Relaxed structures from a DFT study of Bi on S's site in ZnS (F-43m)

They can include metastable forms and reference structures, such as a clean host or a free molecule. Learned potentials proposed many of the starting structures, and made any amorphous part.

A periodic cell (BiS26Zn27, charge -1), relaxed in r2SCAN:
54
Lattice="-8.0852 0 8.0852 0 8.0852 8.0852 -8.0852 8.0852 0" pbc="T T T"
Zn -5.385 2.704 2.697
Zn -8.086 5.401 2.699
Zn -10.773 8.084 2.698
Zn -0.108 2.805 2.805
Zn -5.294 7.991 2.786
S -4.037 4.048 4.044
S -6.742 6.699 4.08
S -9.478 9.42 4.09
Zn -8.082 2.697 5.403
Zn -2.693 2.707 5.388
Zn -10.778 5.388 5.391
Zn -5.39 5.401 5.386
Zn -13.471 8.084 5.395
Zn -8.085 8.084 5.383
S -6.734 4.085 6.692
S -9.426 6.729 6.741
S -4.035 6.736 6.73
S -12.076 9.42 6.688
S -6.736 9.429 6.735
S -9.432 12.132 6.735
Zn -5.272 2.808 7.973
Zn -0.095 7.987 7.988
Zn -10.765 2.698 8.085
Zn -13.469 5.401 8.081
Zn -8.081 5.378 8.086
Zn -2.691 5.4 8.082
Zn -10.784 8.084 8.081
Zn -5.384 8.086 8.08
Zn -8.086 10.788 8.081
S -9.475 4.086 9.431
S -12.085 6.697 9.424
S -6.735 6.733 9.433
S -9.431 9.43 9.43
S -4.038 9.43 9.435
Bi -14.821 9.462 9.427
S -6.735 12.128 9.432
S -12.076 12.173 9.437
S -9.471 14.779 9.442
Zn -10.781 5.4 10.777
Zn -8.087 8.086 10.783
Zn -10.79 10.782 10.78
Zn -13.475 13.467 10.779
S -9.435 6.735 12.132
S -6.732 9.43 12.129
S -9.429 12.118 12.129
S -12.126 14.813 12.126
S -12.091 9.433 12.162
S -14.817 12.172 12.174
Zn -8.082 5.4 13.476
Zn -10.779 8.102 13.472
Zn -13.473 10.783 13.461
S -9.467 9.432 14.786
S -12.124 12.117 14.824
S -14.811 14.781 14.783

A periodic cell (BiS26Zn27, charge +1, atomic moments summing to 1.5 μB), relaxed in r2SCAN with forces of up to 0.11 eV/Å left:
54
Lattice="-8.0852 0 8.0852 0 8.0852 8.0852 -8.0852 8.0852 0" pbc="T T T"
Zn -5.394 5.384 0.014
Zn -8.068 5.384 2.688
Zn -2.7 5.389 2.705
Zn -0.221 2.934 2.907
Zn -5.196 7.981 2.896
S -4.037 4.026 4.044
S -6.733 6.707 4.072
S -9.449 9.399 4.065
Zn -2.691 2.707 5.391
Zn -10.779 5.392 5.389
Zn -5.375 5.389 5.382
Zn -2.692 8.04 5.387
Zn -8.06 8.077 5.414
Zn -5.376 10.769 5.421
Zn -8.09 13.472 5.397
S -6.769 4.07 6.698
S -9.436 6.739 6.733
S -4.04 6.716 6.745
S -12.104 9.399 6.717
S -6.731 9.427 6.746
S -9.426 12.112 6.739
Zn -5.179 2.934 7.856
Zn -0.206 7.98 7.869
Zn -8.082 5.425 8.083
Zn -10.755 8.079 8.108
Zn -5.385 8.083 8.083
Zn -8.077 10.777 8.09
Zn -2.725 10.775 8.075
Zn -10.769 13.473 8.075
S -9.465 4.067 9.399
S -12.1 6.711 9.436
S -6.737 6.737 9.432
Bi -14.816 9.404 9.435
S -9.422 9.427 9.435
S -4.046 9.428 9.429
S -6.734 12.119 9.433
S -9.447 14.801 9.434
S -12.095 12.144 9.462
Zn -5.391 5.424 10.776
Zn -8.085 8.084 10.782
Zn -2.718 8.083 10.76
Zn -10.748 10.769 10.791
Zn -5.391 10.779 10.776
S -9.422 6.714 12.124
S -6.737 9.429 12.119
S -9.428 12.144 12.12
S -12.121 14.822 12.13
S -12.053 9.454 12.2
S -14.787 12.144 12.158
Zn -5.407 8.082 13.448
Zn -8.092 10.776 13.44
S -9.504 9.462 14.748
S -12.131 12.143 14.827
S -14.815 14.799 14.803

A periodic cell (BiS26Zn27, charge +3), relaxed in r2SCAN with forces of up to 0.12 eV/Å left:
54
Lattice="-8.0852 0 8.0852 0 8.0852 8.0852 -8.0852 8.0852 0" pbc="T T T"
Zn -2.747 5.349 2.792
Zn -5.125 7.686 2.976
Zn -0.235 3.089 3.316
S -4.029 3.912 4.059
S -6.767 6.62 4.103
S -9.385 9.368 4.091
Zn -2.871 8.011 5.218
Zn -5.313 5.326 5.366
Zn -5.393 10.752 5.448
Zn -8.036 8.045 5.486
Zn -10.736 10.729 5.45
Zn -8.087 13.573 5.501
S -4.065 6.673 6.73
S -9.42 6.683 6.762
S -12.106 9.379 6.804
S -6.723 9.412 6.768
S -9.419 12.127 6.754
S -6.793 3.808 6.85
Zn -0.284 8.062 7.789
Zn -12.854 11.194 7.883
Zn -2.818 10.68 7.984
Zn -8.065 5.427 8.107
Zn -10.703 8.05 8.135
Zn -5.394 8.054 8.089
Zn -8.085 10.768 8.093
Zn -5.444 13.425 8.078
Zn -10.659 13.585 8.086
Bi -7.176 2.075 8.974
S -9.308 3.789 9.374
S -12.084 6.627 9.409
S -6.732 6.705 9.444
S -4.052 9.391 9.428
S -6.738 12.091 9.435
S -9.355 14.908 9.447
S -9.414 9.411 9.451
S -11.957 12.307 9.547
Zn -5.424 10.721 10.748
Zn -8.092 13.429 10.728
Zn -5.356 5.503 10.829
Zn -8.084 8.059 10.775
Zn -2.708 8.096 10.764
Zn -10.723 10.763 10.78
S -12.251 9.47 12.002
S -9.443 6.676 12.104
S -6.749 9.395 12.12
S -9.44 12.151 12.12
S -12.086 14.88 12.18
S -14.725 12.28 12.289
Zn -8.19 10.688 13.351
Zn -5.415 8.1 13.465
Zn -10.785 13.472 13.477
S -9.68 9.395 14.575
S -12.141 12.141 14.818
S -14.812 14.893 14.89

A periodic cell (BiS26Zn27, charge +3, atomic moments summing to 1.5 μB), relaxed in r2SCAN:
54
Lattice="-8.0852 0 8.0852 0 8.0852 8.0852 -8.0852 8.0852 0" pbc="T T T"
Zn -2.735 5.451 2.84
Zn -5.089 7.792 2.967
Zn -8.416 11.105 3.433
S -4.013 3.989 4.027
S -6.795 6.758 3.989
S -9.526 9.336 4.175
Zn -5.361 5.445 5.283
Zn -10.772 5.385 5.391
Zn -8.064 8.058 5.48
Zn -5.349 10.745 5.486
Zn -10.833 10.771 5.485
Zn -8.062 13.517 5.495
S -6.747 4.109 6.594
S -4.038 6.731 6.685
S -9.437 6.695 6.769
S -12.159 9.385 6.806
S -6.728 9.414 6.759
S -9.439 12.123 6.756
Zn -5.109 3.067 7.769
Zn -0.356 7.781 7.775
Zn -8.006 5.438 8.044
Zn -2.716 5.408 8.058
Zn -10.715 8.089 8.114
Zn -5.375 8.068 8.069
Zn -2.731 10.699 8.052
Zn -8.081 10.773 8.086
Zn -5.386 13.402 8.117
Bi -15.3 9.911 9.241
S -9.134 3.739 9.381
S -12.066 6.671 9.419
S -6.712 6.722 9.425
S -9.406 9.421 9.439
S -4.038 9.405 9.421
S -6.733 12.093 9.436
S -12.113 12.164 9.462
S -9.48 14.8 9.462
Zn -8.047 8.087 10.75
Zn -10.729 10.784 10.74
Zn -8.087 13.426 10.734
Zn -5.38 5.452 10.788
Zn -2.772 8.071 10.781
Zn -5.386 10.752 10.75
S -9.365 6.708 12.128
S -6.719 9.415 12.106
S -12.135 9.477 12.088
S -9.445 12.141 12.103
S -12.13 14.815 12.169
S -14.728 12.194 12.268
Zn -10.812 8.061 13.388
Zn -5.403 8.103 13.45
Zn -8.082 10.778 13.361
S -9.475 9.432 14.703
S -12.08 12.12 14.859
S -14.766 14.842 14.89

A periodic cell (BiS26Zn27, charge +2, atomic moments summing to 0.8 μB), relaxed in r2SCAN:
54
Lattice="-8.0852 0 8.0852 0 8.0852 8.0852 -8.0852 8.0852 0" pbc="T T T"
Zn -2.704 5.384 2.716
Zn -5.163 7.958 2.935
Zn -0.26 3.053 2.958
S -4.032 4 4.043
S -9.39 9.393 4.015
S -6.73 6.699 4.068
Zn -10.774 5.396 5.389
Zn -5.355 5.384 5.373
Zn -2.68 8.024 5.395
Zn -8.035 8.071 5.43
Zn -10.775 10.775 5.393
Zn -5.356 10.754 5.443
Zn -8.098 13.468 5.406
S -6.784 4.075 6.689
S -4.034 6.702 6.745
S -9.438 6.755 6.73
S -9.422 12.085 6.738
S -12.156 9.397 6.777
S -6.72 9.422 6.75
Zn -5.143 3.055 7.83
Zn -0.216 7.963 7.856
Zn -8.076 5.449 8.081
Zn -10.737 8.076 8.128
Zn -5.378 8.075 8.082
Zn -8.065 10.766 8.098
Zn -2.736 10.758 8.064
Zn -10.751 13.47 8.062
Zn -5.393 13.454 8.101
S -9.462 4.065 9.378
S -12.103 6.708 9.436
S -6.729 6.739 9.433
Bi -14.796 9.355 9.429
S -9.414 9.425 9.443
S -4.045 9.424 9.424
S -6.73 12.114 9.433
S -9.434 14.795 9.435
S -12.078 12.147 9.486
Zn -2.724 8.077 10.74
Zn -5.38 5.447 10.78
Zn -8.08 8.078 10.782
Zn -10.724 10.756 10.806
Zn -5.395 10.767 10.768
Zn -8.063 13.454 10.771
S -9.416 6.702 12.123
S -6.739 9.427 12.118
S -9.424 12.149 12.124
S -12.11 14.839 12.137
S -12.037 9.448 12.212
S -14.758 12.142 12.166
Zn -5.422 8.079 13.438
Zn -8.098 10.763 13.426
S -9.497 9.455 14.748
S -12.121 12.149 14.827
S -14.811 14.791 14.808

A periodic cell (BiS26Zn27, charge +2, atomic moments summing to 2.2 μB), relaxed in r2SCAN:
54
Lattice="-8.0852 0 8.0852 0 8.0852 8.0852 -8.0852 8.0852 0" pbc="T T T"
Zn -2.693 5.402 2.709
Zn -0.288 2.987 2.983
Zn -5.098 7.796 2.982
S -4.042 4.044 4.038
S -6.767 6.713 4.063
S -9.459 9.399 4.073
Zn -2.694 2.73 5.389
Zn -10.777 5.387 5.389
Zn -5.372 5.4 5.388
Zn -0.015 5.401 5.389
Zn -8.075 8.096 5.439
Zn -2.694 8.081 5.389
Zn -5.392 10.777 5.434
S -6.764 4.067 6.709
S -9.436 6.729 6.729
S -4.04 6.738 6.737
S -12.095 9.398 6.708
S -6.731 9.431 6.748
S -9.426 12.128 6.74
Zn -5.097 2.987 7.795
Zn -0.286 7.798 7.797
Zn -8.078 5.442 8.088
Zn -2.692 5.4 8.065
Zn -10.726 8.095 8.09
Zn -5.391 8.09 8.087
Zn -8.082 10.78 8.086
Zn -2.737 10.776 8.088
Zn -5.397 13.429 8.091
S -9.46 4.067 9.401
S -12.104 6.711 9.396
S -6.733 6.74 9.432
S -9.42 9.431 9.437
S -4.05 9.431 9.429
Bi -14.823 9.453 9.43
S -6.734 12.109 9.433
S -12.095 12.153 9.463
S -9.451 14.796 9.467
Zn -5.392 5.442 10.777
Zn -8.081 8.088 10.776
Zn -2.744 8.096 10.773
Zn -10.733 10.778 10.776
Zn -5.39 10.779 10.779
Zn -8.073 13.431 10.771
S -9.43 6.739 12.129
S -6.739 9.43 12.117
S -12.104 9.46 12.149
S -9.429 12.127 12.129
S -12.116 14.813 12.136
S -14.79 12.151 12.157
Zn -5.395 8.096 13.423
Zn -8.078 10.777 13.431
S -9.451 9.46 14.8
S -12.122 12.128 14.821
S -14.786 14.797 14.801

A periodic cell (BiS26Zn27, charge +5), relaxed in r2SCAN with forces of up to 0.12 eV/Å left:
54
Lattice="-8.0852 0 8.0852 0 8.0852 8.0852 -8.0852 8.0852 0" pbc="T T T"
Zn -2.805 5.514 2.876
Zn -5.068 7.781 3.022
Zn -0.401 3.099 3.328
S -4.005 3.975 4.083
S -6.747 6.698 4.077
S -9.434 9.341 4.069
Zn -5.209 5.514 5.284
Zn -2.779 7.912 5.308
Zn -10.784 5.4 5.389
Zn -10.733 10.713 5.442
Zn -8.038 8.089 5.463
Zn -5.388 10.73 5.474
Zn -8.002 13.408 5.458
S -9.461 6.751 6.714
S -12.108 9.344 6.739
S -6.783 3.959 6.812
S -3.992 6.686 6.826
S -6.723 9.409 6.773
S -9.41 12.091 6.767
Zn -4.764 3.101 7.69
Zn -0.406 7.446 7.685
Zn -8.086 5.639 8.083
Zn -10.715 8.09 8.134
Zn -5.399 8.089 8.099
Zn -8.063 10.75 8.116
Zn -2.943 10.785 8.094
Zn -5.397 13.407 8.138
Zn -10.717 13.411 8.174
Bi -7.624 2.237 8.551
S -9.361 3.962 9.393
S -12.099 6.699 9.427
S -6.725 12.092 9.45
S -6.713 6.747 9.464
S -9.407 9.408 9.451
S -4.067 9.403 9.46
S -12.104 12.117 9.536
S -9.432 14.799 9.533
Zn -5.385 5.459 10.794
Zn -8.078 8.09 10.775
Zn -2.771 8.085 10.792
Zn -10.703 10.732 10.785
Zn -5.398 10.777 10.778
Zn -8.036 13.407 10.778
S -6.716 9.402 12.108
S -9.458 12.153 12.119
S -12.119 14.808 12.143
S -9.349 6.684 12.182
S -12.072 9.439 12.187
S -14.724 12.114 12.158
Zn -8.083 10.784 13.232
Zn -5.385 8.084 13.406
S -12.14 12.154 14.802
S -14.731 14.797 14.827
S -9.352 9.468 14.909

A periodic cell (BiS26Zn27, charge +4, atomic moments summing to 0.7 μB), relaxed in r2SCAN:
54
Lattice="-8.0852 0 8.0852 0 8.0852 8.0852 -8.0852 8.0852 0" pbc="T T T"
Zn -2.795 5.44 2.846
Zn -5.107 7.727 2.985
Zn -0.343 3.114 3.361
S -4.026 3.934 4.067
S -6.76 6.657 4.092
S -9.408 9.348 4.082
Zn -5.252 5.43 5.31
Zn -2.801 8.011 5.287
Zn -10.73 10.72 5.442
Zn -8.037 8.062 5.482
Zn -5.386 10.74 5.458
Zn -8.058 13.517 5.489
S -9.439 6.706 6.737
S -4.037 6.683 6.769
S -12.096 9.354 6.765
S -6.723 9.413 6.767
S -9.418 12.114 6.761
S -6.795 3.85 6.851
Zn -4.719 3.127 7.741
Zn -0.371 7.785 7.717
Zn -2.86 10.697 8.018
Zn -8.076 5.523 8.096
Zn -10.698 8.066 8.133
Zn -5.399 8.073 8.092
Zn -8.079 10.758 8.099
Zn -5.419 13.405 8.107
Zn -10.681 13.524 8.124
Bi -7.305 2.199 8.86
S -9.317 3.844 9.376
S -12.09 6.659 9.411
S -6.726 6.728 9.45
S -4.06 9.393 9.444
S -6.739 12.09 9.44
S -9.412 9.411 9.451
S -12.024 12.22 9.531
S -9.375 14.865 9.495
Zn -5.374 5.489 10.807
Zn -8.083 8.075 10.775
Zn -2.743 8.089 10.778
Zn -10.718 10.743 10.786
Zn -5.423 10.738 10.753
Zn -8.066 13.407 10.765
S -9.407 6.683 12.135
S -12.183 9.448 12.075
S -6.732 9.393 12.115
S -9.447 12.139 12.125
S -14.731 12.213 12.237
S -12.102 14.839 12.161
Zn -8.157 10.699 13.313
Zn -5.4 8.09 13.433
Zn -10.787 13.469 13.475
S -9.572 9.417 14.686
S -12.136 12.138 14.815
S -14.77 14.86 14.877

A periodic cell (BiS26Zn27, charge +4, atomic moments summing to 0.7 μB), relaxed in r2SCAN:
54
Lattice="-8.0852 0 8.0852 0 8.0852 8.0852 -8.0852 8.0852 0" pbc="T T T"
Zn -5.31 5.256 0.079
Zn -2.751 0.052 2.706
Zn -5.374 2.693 2.693
Zn -2.609 5.341 2.738
Zn -5.079 7.816 2.947
Zn -0.284 3.019 3.045
S -6.78 6.796 3.99
S -4.059 4.067 4.059
S -9.455 9.424 4.106
Zn -2.601 2.86 5.323
Zn -0.125 5.341 5.34
Zn -5.404 5.507 5.326
Zn -10.752 5.408 5.414
Zn -8.045 8.123 5.45
Zn -5.393 10.785 5.464
S -6.802 4.145 6.644
S -9.408 6.753 6.727
S -4.036 6.752 6.739
S -6.72 9.441 6.763
S -9.433 12.154 6.822
S -12.211 9.407 6.889
Zn -4.954 3.438 7.62
Zn -0.693 7.683 7.622
Zn -2.721 5.447 8.148
Zn -8.076 5.473 8.115
Zn -5.385 8.103 8.097
Zn -8.035 10.77 8.112
Zn -2.746 10.785 8.117
Zn -10.625 8.048 8.156
Bi -14.278 8.937 8.483
S -9.387 4.015 9.402
S -12.023 6.661 9.432
S -6.729 6.764 9.442
S -4.046 9.437 9.441
S -9.391 9.448 9.454
S -6.721 12.114 9.458
S -12.111 12.159 9.52
S -9.438 14.83 9.51
Zn -5.418 5.482 10.8
Zn -8.064 8.095 10.783
Zn -10.697 10.777 10.792
Zn -8.048 13.428 10.782
S -6.735 9.45 12.121
S -12.163 9.514 12.088
S -9.432 12.163 12.124
S -12.095 14.819 12.148
S -9.438 6.779 12.16
S -14.788 12.184 12.206
Zn -5.372 8.111 13.317
Zn -10.876 8.137 13.42
Zn -8.08 10.802 13.387
S -9.511 9.515 14.73
S -12.098 12.136 14.817
S -14.747 14.941 15

A periodic cell (BiS26Zn27, charge +3), relaxed in r2SCAN:
54
Lattice="-8.0852 0 8.0852 0 8.0852 8.0852 -8.0852 8.0852 0" pbc="T T T"
Zn -5.284 5.284 0.103
Zn -2.749 0.059 2.707
Zn -5.381 2.688 2.708
Zn -2.557 5.279 2.75
Zn -8.045 5.389 2.688
Zn -0.245 3.014 3.071
S -6.744 6.816 3.967
S -4.034 4.026 4.082
S -9.444 9.421 4.116
Zn -5.393 5.515 5.284
Zn -2.578 2.848 5.361
Zn -10.765 5.416 5.4
Zn -8.027 8.092 5.443
Zn -5.362 10.762 5.445
Zn -8.115 13.492 5.459
S -6.828 4.191 6.586
S -4.048 6.748 6.723
S -9.433 6.771 6.727
S -6.719 9.442 6.759
S -9.42 12.154 6.841
S -12.286 9.396 6.981
Zn -5.066 3.397 7.643
Zn -0.619 7.87 7.641
Zn -8.083 5.483 8.091
Zn -2.719 5.463 8.126
Zn -5.382 8.105 8.091
Zn -8.04 10.759 8.131
Zn -2.735 10.791 8.085
Zn -10.684 8.028 8.186
Bi -14.44 9.038 8.634
S -9.328 3.961 9.389
S -6.738 6.769 9.438
S -4.042 9.45 9.434
S -11.938 6.565 9.476
S -9.406 9.436 9.465
S -6.72 12.113 9.466
S -12.142 12.187 9.497
S -9.43 14.877 9.466
Zn -5.421 5.5 10.814
Zn -13.272 7.932 10.778
Zn -8.073 8.093 10.803
Zn -10.746 10.777 10.777
S -6.732 9.438 12.147
S -12.183 9.473 12.051
S -9.46 12.189 12.076
S -9.399 6.726 12.178
S -14.772 12.197 12.234
S -12.116 14.858 12.164
Zn -10.906 8.085 13.348
Zn -5.402 8.109 13.429
Zn -8.111 10.821 13.363
S -9.605 9.532 14.615
S -12.106 12.143 14.81
S -14.745 14.908 15.037

A periodic cell (BiS26Zn27, charge +3, atomic moments summing to 1.5 μB), relaxed in r2SCAN:
54
Lattice="-8.0852 0 8.0852 0 8.0852 8.0852 -8.0852 8.0852 0" pbc="T T T"
Zn -2.654 5.33 2.71
Zn -0.32 2.994 3.007
Zn -5.033 7.796 2.996
S -6.785 6.81 4.005
S -4.083 4.047 4.055
S -9.497 9.428 4.107
Zn -0.024 5.332 5.341
Zn -5.394 5.507 5.326
Zn -2.689 2.815 5.37
Zn -10.781 5.417 5.388
Zn -5.385 10.77 5.434
Zn -8.08 8.132 5.452
S -6.816 4.186 6.628
S -9.462 6.779 6.732
S -4.033 6.765 6.725
S -6.732 9.445 6.752
S -9.452 12.126 6.768
S -12.374 9.401 6.983
Zn -5.049 3.463 7.747
Zn -0.298 7.795 7.719
Zn -8.103 5.492 8.093
Zn -2.628 5.511 8.079
Zn -10.725 8.077 8.148
Zn -5.391 8.104 8.085
Zn -8.08 10.775 8.092
Zn -2.742 10.769 8.075
Zn -5.392 13.381 8.08
Bi -14.323 9.29 8.928
S -9.414 4.017 9.375
S -12.083 6.643 9.411
S -6.736 6.761 9.43
S -9.423 9.437 9.443
S -4.058 9.447 9.427
S -6.75 12.114 9.436
S -12.013 12.275 9.51
S -9.389 14.894 9.477
Zn -5.402 5.492 10.796
Zn -8.086 8.086 10.78
Zn -2.755 8.133 10.768
Zn -10.706 10.796 10.78
Zn -5.405 10.78 10.765
Zn -8.066 13.457 10.762
S -9.432 6.709 12.118
S -6.747 9.441 12.115
S -12.082 9.483 12.136
S -14.771 12.099 12.103
S -9.429 12.173 12.123
S -12.12 14.865 12.153
Zn -5.455 8.077 13.414
Zn -8.087 10.796 13.397
Zn -10.764 8.088 13.454
S -9.442 9.483 14.773
S -12.104 12.126 14.798
S -14.805 14.724 14.769

A periodic cell (BiS63Zn64, charge -1), relaxed in r2SCAN with forces of up to 0.11 eV/Å left:
128
Lattice="-10.7802 0 10.7802 0 10.7802 10.7802 -10.7802 10.7802 0" pbc="T T T"
Zn -5.385 2.694 2.695
Zn -8.086 5.396 2.694
Zn -10.781 8.098 2.695
Zn -13.463 10.783 2.696
Zn -0.109 2.804 2.804
Zn -7.986 10.681 2.794
S -4.049 4.048 4.048
S -6.734 6.736 4.046
S -9.436 9.373 4.103
S -12.194 12.127 4.109
Zn -8.085 2.694 5.396
Zn -2.724 2.701 5.418
Zn -10.786 5.392 5.392
Zn -5.393 5.393 5.387
Zn -13.476 8.084 5.391
Zn -8.089 8.065 5.414
Zn -16.168 10.774 5.392
Zn -10.782 10.783 5.378
S -6.732 4.048 6.732
S -9.444 6.738 6.737
S -4.043 6.738 6.738
S -12.132 9.428 6.742
S -6.733 9.429 6.74
S -14.823 12.115 6.738
S -9.433 12.126 6.737
S -12.133 14.828 6.744
Zn -10.778 2.696 8.099
Zn -5.362 2.701 8.057
Zn -13.475 5.39 8.086
Zn -8.085 5.42 8.058
Zn -16.169 8.084 8.084
Zn -10.787 8.084 8.084
Zn -5.391 8.091 8.085
Zn -18.864 10.783 8.098
Zn -13.477 10.775 8.084
Zn -8.087 10.781 8.08
Zn -10.78 13.475 8.079
Zn -13.473 16.173 8.088
S -9.432 4.106 9.37
S -12.13 6.739 9.431
S -6.731 6.744 9.426
S -14.818 9.428 9.429
S -9.433 9.428 9.432
S -4.046 9.429 9.428
S -17.451 12.127 9.367
S -12.129 12.126 9.432
S -6.737 12.125 9.432
S -14.816 14.829 9.428
S -9.434 14.821 9.432
S -12.131 17.516 9.43
Zn -7.975 2.804 10.672
Zn -0.102 10.68 10.679
Zn -13.462 2.696 10.783
Zn -10.779 5.378 10.782
Zn -5.363 5.421 10.779
Zn -18.866 8.098 10.78
Zn -13.477 8.084 10.773
Zn -8.086 8.08 10.781
Zn -2.721 8.065 10.782
Zn -16.182 10.783 10.779
Zn -10.782 10.778 10.778
Zn -5.385 10.782 10.782
Zn -13.481 13.475 10.78
Zn -8.084 13.477 10.779
Zn -10.78 16.177 10.781
S -12.192 4.107 12.128
S -14.824 6.738 12.116
S -9.433 6.736 12.128
S -17.457 9.372 12.125
S -12.129 9.429 12.128
S -6.736 9.429 12.129
Bi -20.214 12.145 12.126
S -14.823 12.126 12.127
S -9.433 12.125 12.128
S -4.042 12.126 12.129
S -12.128 14.821 12.127
S -6.736 14.821 12.129
S -17.453 14.888 12.128
S -14.822 17.518 12.14
S -9.432 17.517 12.128
S -12.189 20.151 12.13
Zn -13.503 5.421 13.476
Zn -16.146 8.065 13.472
Zn -10.779 8.081 13.475
Zn -13.48 10.781 13.474
Zn -8.084 10.779 13.477
Zn -16.183 13.477 13.472
Zn -10.782 13.476 13.477
Zn -18.867 16.159 13.474
Zn -13.477 16.172 13.48
Zn -16.169 18.864 13.483
S -12.134 6.744 14.83
S -14.821 9.429 14.828
S -9.431 9.429 14.825
S -12.128 12.125 14.824
S -6.736 12.125 14.825
S -14.818 14.824 14.824
S -9.432 14.821 14.825
S -17.515 17.519 14.826
S -12.131 17.51 14.826
S -14.826 20.208 14.827
S -17.46 12.129 14.881
S -20.214 14.887 14.887
Zn -10.781 5.421 16.198
Zn -13.475 8.091 16.169
Zn -16.147 10.789 16.193
Zn -10.778 10.782 16.176
Zn -18.869 13.477 16.157
Zn -13.477 13.482 16.171
Zn -16.17 16.17 16.171
Zn -18.858 18.864 16.172
S -12.133 9.429 17.515
S -14.823 12.139 17.518
S -9.432 12.126 17.52
S -17.516 14.824 17.523
S -12.129 14.823 17.514
S -20.201 17.518 17.519
S -14.822 17.513 17.519
S -17.514 20.208 17.515
Zn -10.778 8.065 18.84
Zn -13.5 10.788 18.841
Zn -16.169 13.482 18.864
Zn -18.861 16.172 18.864
S -12.187 12.128 20.154
S -14.827 14.824 20.212
S -17.514 17.511 20.21
S -20.21 20.152 20.152
Zn -16.169 16.172 21.555

A periodic cell (BiS63Zn64, charge +1, atomic moments summing to 1.5 μB), relaxed in r2SCAN:
128
Lattice="-10.7802 0 10.7802 0 10.7802 10.7802 -10.7802 10.7802 0" pbc="T T T"
Zn -8.091 8.082 0.013
Zn -8.084 5.387 2.697
Zn -2.732 5.424 2.704
Zn -10.768 8.082 2.689
Zn -5.361 8.057 2.71
Zn -0.247 2.949 2.929
Zn -7.862 10.673 2.926
S -4.041 4.038 4.045
S -6.734 6.73 4.047
S -9.421 9.398 4.086
S -12.155 12.107 4.072
Zn -2.725 2.705 5.422
Zn -5.389 5.391 5.391
Zn -0.005 5.419 5.425
Zn -13.474 8.088 5.388
Zn -8.07 8.055 5.422
Zn -2.692 8.073 5.389
Zn -10.76 10.776 5.419
Zn -8.064 13.471 5.434
Zn -5.329 10.748 5.45
S -6.735 4.038 6.738
S -9.444 6.736 6.736
S -4.042 6.73 6.738
S -12.13 9.436 6.738
S -6.73 9.419 6.75
S -14.822 12.114 6.739
S -9.428 12.129 6.748
S -12.128 14.82 6.739
Zn -8.076 5.425 8.047
Zn -2.745 10.748 8.034
Zn -5.358 2.705 8.055
Zn -2.696 5.392 8.085
Zn -16.172 8.088 8.086
Zn -10.78 8.093 8.083
Zn -5.39 8.073 8.089
Zn -0.01 8.055 8.059
Zn -13.47 10.781 8.092
Zn -8.079 10.776 8.092
Zn -10.78 13.479 8.095
Zn -5.392 13.476 8.086
Zn -8.085 16.177 8.098
S -9.463 4.083 9.386
S -12.135 6.748 9.427
S -6.738 6.726 9.438
S -14.824 9.436 9.432
S -9.434 9.43 9.433
S -4.049 9.42 9.432
S -17.489 12.106 9.403
S -12.127 12.127 9.433
S -6.736 12.128 9.432
S -14.822 14.82 9.433
S -9.43 14.823 9.433
S -12.128 17.509 9.432
Zn -7.856 2.948 10.529
Zn -0.23 10.675 10.543
Zn -10.783 5.438 10.777
Zn -5.356 5.419 10.776
Zn -13.478 8.094 10.781
Zn -8.08 8.095 10.776
Zn -2.719 8.056 10.771
Zn -16.144 10.777 10.802
Zn -10.778 10.783 10.782
Zn -5.398 10.777 10.776
Zn -13.466 13.479 10.78
Zn -8.086 13.475 10.782
Zn -2.742 13.477 10.763
Zn -10.779 16.165 10.781
Zn -5.403 16.178 10.78
S -12.172 4.081 12.098
S -14.824 6.737 12.117
S -9.433 6.747 12.127
S -17.48 9.402 12.141
S -12.128 9.43 12.126
S -6.736 9.429 12.131
Bi -20.205 12.076 12.134
S -14.813 12.129 12.132
S -9.432 12.126 12.128
S -4.051 12.129 12.124
S -12.127 14.823 12.13
S -6.737 14.824 12.127
S -14.82 17.515 12.138
S -9.432 17.515 12.129
S -12.155 20.193 12.121
S -17.486 14.848 12.153
Zn -8.085 5.434 13.475
Zn -10.785 8.096 13.48
Zn -5.389 8.091 13.474
Zn -13.469 10.777 13.482
Zn -8.087 10.783 13.473
Zn -2.724 10.78 13.459
Zn -16.128 13.472 13.495
Zn -10.778 13.475 13.474
Zn -5.399 13.479 13.475
Zn -13.462 16.177 13.476
S -12.122 6.726 14.822
S -14.811 9.419 14.83
S -9.429 9.429 14.824
S -12.128 12.128 14.824
S -6.737 12.127 14.823
S -14.808 14.84 14.827
S -9.434 14.823 14.823
S -17.513 17.525 14.826
S -12.121 17.532 14.815
S -14.824 20.215 14.822
S -17.41 12.151 14.931
S -20.185 14.85 14.858
Zn -8.086 8.09 16.171
Zn -10.785 10.777 16.162
Zn -5.395 10.783 16.164
Zn -13.475 13.476 16.168
Zn -8.085 13.479 16.161
Zn -16.166 16.177 16.174
Zn -10.781 16.178 16.157
S -12.128 9.42 17.51
S -14.819 12.139 17.522
S -9.436 12.13 17.509
S -17.513 14.841 17.534
S -12.135 14.842 17.501
S -20.202 17.515 17.52
S -14.824 17.529 17.516
S -17.516 20.215 17.514
Zn -8.1 10.779 18.833
Zn -10.798 13.478 18.817
Zn -13.482 16.18 18.859
S -12.229 12.162 20.111
S -14.838 14.841 20.206
S -17.525 17.532 20.22
S -20.218 20.19 20.181
